* VNbCN [R3m], on the lattice of TiNbCN: r2SCAN meta-GGA calculated band gap 0.00 eV
* AuIn2 [Fm-3m], -2% biaxial strain in the (001) plane: DFT (PBEsol) calculated band gap 0.00 eV [measured: unstrained AuIn2 (Fm-3m): band gap = 0 eV (a metal, no gap)]
* Ge1 Si3 [#156], -1% axial strain in the [0001] direction: HSE06@PBE calculated band gap 0.88 eV
* alpha-quartz SiO2 [#152], +1% (0001) biaxial strain: WC calculated band gap 5.90 eV [measured: unstrained SiO2 (quartz, P3121): band gap = 9.0 eV (approximate)]
* hexagonal La2O3, -2.4% axial strain in the [0001] direction: DFT (PBEsol) calculated band gap 3.70 eV [measured: unstrained La2O3 (P-3m1): band gap = 5.4 eV (single crystal, optical absorption edge)]
* Te1 Zn1: HSE06@PBE calculated band gap 2.20 eV [measured: band gap = 2.28 eV (cubic, 300 K, direct)]
* zinc-blende BP [#216], -2.4% axial strain in the [111] direction: GW (G₀W₀@PBEsol) calculated band gap 1.65 eV [measured: unstrained BP (zinc blende, F-43m): band gap = 2.0 eV]
* K1 Li1 Se1 [#129], +1.5% (110) biaxial strain: GW (G₀W₀@PBEsol) calculated band gap 4.06 eV
* Al3 N1 P2 [#156], in the Ga3NP2 lattice: HSE06 hybrid DFT calculated band gap 0.90 eV
* zinc-blende BeSe [#216], +0.75% axial strain in the [111] direction: RPBE calculated band gap 3.80 eV [measured: unstrained BeSe (F-43m): band gap = 4.2 eV]
* α-GeTe [R3m], +1.6% biaxial strain in the (0001) plane, other dimensions held: HSE06@PBE calculated band gap 0.88 eV [measured: unstrained GeTe (distorted rock salt, R3m): band gap = 0.6 eV]
* Al1 N2 Sc1 [#160], +1% axial strain in the [1-100] direction: r2SCAN meta-GGA calculated band gap 3.38 eV
* YAlN2 [P3m1]: GW (G₀W₀@PBE) calculated band gap 2.69 eV
* Be1 Te1 [#216], +1.2% (110) biaxial strain: RPBE calculated band gap 2.93 eV [measured: unstrained Be1 Te1 (zincblende, F-43m): band gap = 2.7 eV]
* In2 N1 Sb1 [#115]: DFT (PBE) calculated band gap 0.00 eV
* cubic SrF2 [Fm-3m], +1.5% biaxial strain in the (110) plane, other dimensions held: HSE06@PBE calculated band gap 8.93 eV
* Al1 N1 W2 [#194]: r2SCAN meta-GGA calculated band gap 0.00 eV
* zinc-blende ZnS [#216]: PBE0@PBE calculated band gap 4.15 eV [measured: band gap = 3.8 eV (zincblende, direct)]
* C1 Ca1 N2 [#166], +1.6% biaxial strain in (0001), no Poisson relaxation: GLLB-SC calculated band gap 6.59 eV
* cassiterite (SnO2): mBJ calculated band gap 2.87 eV [measured: band gap = 3.6 eV (n-type)]
* wurtzite CdS [#186]: SCAN calculated band gap 1.56 eV [measured: band gap = 2.5 eV (wurtzite, bulk)]
* Al2 As1 Ga1 P2 [#156], +3% (0001) biaxial strain: PBEsol+D3(BJ) calculated band gap 1.08 eV
* Nb1 P1 [#187]: r2SCAN meta-GGA calculated band gap 0.00 eV [measured: Nb1 P1 (I41md): band gap = 0 eV (a metal, no gap)]
* shandite-type Ni3Sn2S2 [R-3m], +2.4% uniaxial strain along [0001], other dimensions held: DFT (PBEsol) calculated band gap 0.00 eV [measured: unstrained Ni3Sn2S2 (R-3m): band gap = 0 eV (metallic, no gap)]